formula & space group & system & theory & remark & volume [Å³ per atom] & expt. \\
\hline
Ru4Pt2NiAl7 & P4mm, #99 & at 8 GPa & DFT-PBEsol & - & 12.8 & - \\
La4PdGe8 & Pmm2, #25 & at 5 GPa & DFT-PBEsol & - & 21.7 & - \\
Na2Mn4Zn2O7 & P42/mnm & - & PBE+U & - & 13.8 & - \\
CrMoO6 & P4/mmm, #123 & at 5 GPa & MACE-MPA-0 (machine-learned potential) & - & 13.2 & - \\
ordered InP0.5As0.5 & P3m1, #156 & under biaxial strain of +1% in the (0001) plane & GFN1-xTB (tight binding) & - & 27.6 & - \\
TiCrC2 & P4/mmm, #123 & - & DFT-PBE & not the ground state & 9.4 & - \\
NiSn4 & Ccce, #68 & - & MACE-MPA-0 (machine-learned potential) & - & 23.3 & - \\
Ta3CS2 & Amm2, #38 & - & DFT-PBEsol & - & 15.2 & - \\
MnVAs2Br2 & Pm, #6 & at 1.5 GPa & DFT-PBEsol & - & 19.4 & - \\
Nb2CoGaS2 & Pm, #6 & - & DFT-PBE & - & 15.5 & - \\
SnZnO2 & Pm, #6 & at 2 GPa & rev-vdW-DF2 & - & 16.7 & - \\
Au2BiSn & P-6m2 & - & DFT-PBEsol & - & 23.9 & - \\
MnTe & P63/mmc & at 1 GPa & PET-OMat-S (machine-learned potential) & doubtful: it relaxed to a cell whose proportions differ from the given one's by over 8% & 22.9 & MnTe (Fm-3m) at ambient pressure: volume = 26.73 Å³/atom (diffraction) \\
HfTlAlBi2 & P-4m2 & -2.4% biaxial strain in the (100) plane & PET-OMAD-S (machine-learned potential) & - & 30.1 & - \\
Li2TaNbN4 & C2/m, #12 & - & DFT-PBE & - & 10.6 & - \\
MnCoPtNi & Pmm2, #25 & - & SevenNet-0 (machine-learned potential) & - & 12.2 & - \\